Calculated properties

Calculations on a Se atom occupying an O lattice site (site 4 of 4) in MgTi2O4 (R3m) (1 out of 16) with LDA yield a density of electronic states g(E) within roughly 0.4 eV on either side of the Fermi level of 0.469 states/eV per atom. Calculations on a neutral Ag-on-La antisite in SrLaAgSe3 (C2/m) (36-atom cell, from the pure elements) with HSE06 (remark: doubtful: it includes the strain energy of another functional's geometry) yield a formation energy of 7.00 eV. Calculations on PtAuAg2 (Pmm2) with PBEsol yield a bulk modulus of 168 GPa. With PBEsol, we obtain for a (100) thin film of Ti2Pd2Ag (approximately 15 Å thick, indexed in the ordered unit cell, with Ni on the outermost Pd sites) a net magnetization of 0.05 μB/atom. Calculations on Mo2W2PdPt7 (Pmm2) with PET-OMat-S (machine-learned potential) yield a volume of 15.4 A^3/atom. Calculations on the (110) surface of HfAlC2 (P4/mmm) (13.5 Å film) with PBEsol yield a density of electronic states g(E) within roughly 0.2 eV on either side of the Fermi level of 0.595 states/eV per atom. With r2SCAN+D3(BJ)-ATM, we obtain for the Zr2Zn3 (100) surface (P4/mbm) (6.5 Å thick) an electron work function of 3.25 eV. Calculations on a (110) thin film of Sc2HfCu (approximately 9 Å thick, indexed in the ordered unit cell, with Mn on the outermost Cu sites) with PBEsol yield a mean nearest-neighbour distance of 2.766 Å, a distance between the outermost atomic planes of 6.693 Å and a distance from a substituted site to the nearest host atom in the film of 2.764 Å. With BEEF-vdW, we obtain for the neutral As self-interstitial in FeZrAs2 (P4/nmm) (32-atom cell, μi = μi(pure element)) (remark: doubtful: it includes the strain energy of another functional's geometry) a formation energy of 4.95 eV. With PBEsol, we obtain for the γ-TeO2 (100) surface (4.3 Å thick) an electron affinity (EA) of 2.62 eV. Calculations on a W atom occupying a Ti lattice site in TiPd2Au4 (C2/m) (1 out of 4) with r2SCAN yield a length of lattice vector a of 9.178 Å, a b of 3.922 Å, a cell parameter along the c axis of 6.407 Å, an average of the 12 shortest interatomic distances from the doping site of 2.811 Å and a volumetric strain based on volume per atom of -0.112 %. With r2SCAN, we obtain for PdPtAg2O4 (P2/m) a Debye temperature from elastic constants of 284.2 K. With vdW-DF2, we obtain for Mg2ZrRh (F-43m) a density of electronic states g(E) within roughly 0.4 eV on either side of the Fermi level of 0.866 states/eV per atom. Calculations on a (100) thin film of CaPdNiP2 (around 8 Å in thickness) with vdW-DF2 yield a density of electronic states g(E) within roughly 0.2 eV on either side of the Fermi level of 0.432 states/eV per atom. With TM, we obtain for a neutral vacant S site (site 4 of 7) in TiMo3S7Se (Pm) (24-atom cell, μi = μi(pure element)) (remark: doubtful: it includes the strain energy of another functional's geometry) a formation energy of 2.05 eV. Measurements on Cu (Fm-3m) find a volume of 11.81 Å³/atom (diffraction). With rev-vdW-DF2, we obtain for 9R Cu a volume of 11.9 A^3/atom. With HISS, we obtain for the Ni2GaS3 (010) surface (Cc) (5.4 Å thick) a computed band gap of 0.00 eV. With mBEEF, we obtain for the (110) surface of Sr2InSn (Fm-3m) (8.5 Å film) an electron work function of 3.37 eV. Calculations on a Sn atom occupying an In lattice site (9-fold site) in AgIn5 (I4/mcm) (1 out of 20) with r2SCAN+SOC yield a density of electronic states g(E) within roughly 0.4 eV on either side of the Fermi level of 0.409 states/eV per atom. With RS-DDH, we obtain for Mg3ScAlSiO8 (Cm) a computed band gap of 6.21 eV. With LDA, we obtain for PdNiSi2 (P2_1/m) a density of electronic states g(E) within roughly 0.4 eV on either side of the Fermi level of 0.297 states/eV per atom. In experiments on B (phase not stated), the band gap is 1.53 eV (298 K). With PBE0, we obtain for alpha-rhombohedral B a computed widest band gap in the vicinity of the Fermi level of 2.729 eV and a computed gap between the highest occupied and lowest unoccupied levels of 2.729 eV. Calculations on SnGeSe3 (P-31m) with rev-vdW-DF2 yield a volume of 26.1 A^3/atom. With r2SCAN-L, we obtain for the Ti2Sn (10-10) surface (P6_3/mmc) (16.3 Å thick) an electron work function of 4.11 eV. Calculations on a (311) thin film of Li2O (approximately 14 Å thick, with Cu on the outermost Li sites) with HSEsol yield an ionisation energy of 4.14 eV. Calculations on rock-salt AmP with PBEsol yield a mean carrier speed at the Fermi energy of 1.640 10⁵ m/s, a spin polarization around the Fermi energy of 98.68 % and a highest spin magnetic moment among all atomic sites of 5.738 μ_B. Calculations on Hf2TiNi4Si4 (Immm) with HSEsol yield a density of electronic states g(E) within roughly 0.4 eV on either side of the Fermi level of 0.242 states/eV per atom. With HSE12s, we obtain for the Ag2HgGeTe4 (100) surface (I-42m) (9.5 Å thick) a computed band gap of 0.64 eV. With BEEF-vdW, we obtain for the Ti2VGe2 (100) surface (P4/mbm) (9.8 Å thick) a density of electronic states g(E) within roughly 0.2 eV on either side of the Fermi level of 0.810 states/eV per atom, a spin polarization around the Fermi energy of -10.21 % and a highest spin magnetic moment among all atomic sites of 1.507 μ_B. Calculations on Ga2SiSe (I-42d) with r2SCAN yield a formation enthalpy of -0.31 eV atom⁻¹. With OFR2, we obtain for a La atom occupying a Ba lattice site in cubic double perovskite Ba2CaReO6 (1 out of 8) a density of electronic states g(E) within roughly 0.4 eV on either side of the Fermi level of 0.543 states/eV per atom. Calculations on In substituting for Ge (site 2 of 2) in Sn2Ge4Te7 (R-3m) (1 in 16) with rVV10 yield a density of electronic states g(E) within roughly 0.4 eV on either side of the Fermi level of 0.471 states/eV per atom.